First-principles data

- RaSr2I6 [P31m]: DD-RSH-CAM with spin-orbit coupling theoretical band-gap energy 5.28 eV
- HgTlCl3 [Pnma, no. 62]: HSE06 theoretical band-gap energy 3.45 eV; vs experiment: band gap 2.74 eV (single crystal, 292 K, optical absorption edge)
- AuKTe4 [P2/c, no. 13]: HSE06 theoretical band-gap energy 0.82 eV
- CoBaF4 [I41/a, no. 88]: PBE+U theoretical band-gap energy 4.05 eV